Computed values

With PET-MAD-S 1.6+D3(BJ) (machine-learned potential), we obtain for monoclinic CsMgTlTe2 in C2/m a Voigt–Reuss–Hill shear modulus of 9.50 GPa, an isotropic Young's modulus in the Voigt–Reuss–Hill (VRH) scheme of 23.96 GPa, a ν (Hill average) of 0.261, an aggregate compressional wave velocity V_P of 2.373 km s⁻¹, a transverse acoustic velocity v_T in polycrystalline form of 1.350 km s⁻¹ and a Debye temperature from elastic constants of 131.4 K.
With HSE06 hybrid DFT, we obtain for a B_{C} center (site 1 of 3) in trigonal ZrTi5C6 in P-3m1 (1 in 24) a ΔE_sub of 1.44 eV.
With HSE12, we obtain for the (100) facet of tetragonal AgCl (silver chloride) in P4_2/mnm (10.6 Å film) a conduction band minimum below the vacuum level of 4.15 eV. When AgCl (Fm-3m) is measured, the electron affinity is 3 eV.
With MACE-MPA-0 (machine-learned potential), we obtain for orthorhombic ZnP2 (zinc diphosphide) in Pna2_1 a softest optical mode frequency at q = 0 (negative if unstable) of 76.17 cm-1.
Calculations on a H_{i}^× center in monoclinic Cs2BeO2 in C2/m (30-atom cell, from the pure elements) with r2SCAN meta-GGA yield a formation energy E_f of 1.53 eV.
Calculations on a Fe_{Mg} center in tetragonal BaMgBiF in P4/nmm (1 in 8) with DD-r2SCANH yield a computed widest band gap in the vicinity of the Fermi level of 1.474 eV, a computed HOMO-LUMO gap of 1.474 eV, a total spin magnetic moment of the cell of 4 Bohr magnetons and a highest spin magnetic moment among all atomic sites of 3.444 Bohr magnetons. Measurements on undoped BaMgBiF (LaOAgS-type (1111) tetragonal, P4/nmm) find a band gap of 0.9 eV (powder, diffuse reflectance).
With SCAN+rVV10, we obtain for the trigonal Au6GeBi2(0001) surface in P-3m1 (11.6 Å film) a workfunction of 5.05 eV.
With MS-PBEl, we obtain for a (001) film of Ti2Co (about 10 Å thick ({100} on the underlying cubic axes), with Nb for the outermost Ti) (remark: doubtful) a workfunction of 4.22 eV.